Calculated properties

[HSE] V2B3 (Cmcm, no. 63), ε_[100] = +1%, uniaxial: mean atomic volume = 8.1 A^3/atom [experimental value: unstrained V2B3 (Cmcm): volume = 8.41 Å³/atom (diffraction)]
[MACE-MPA-0 (machine-learned potential)] BiOsBa2O6 (R-3, no. 148), ε_[1-100] = -0.75%, uniaxial (remark: not the ground state; doubtful: the cells may differ in a second way, such as a distortion that only some of them made, so their differences needn't come from the stated change): mean atomic volume = 15.9 A^3/atom
[vdW-DF3-opt2] gallium(III) antimonide-I: mean atomic volume = 29.1 A^3/atom
[GGA-PBEsol] Ca2AgInS4 (Cm): mean atomic volume = 26.3 A^3/atom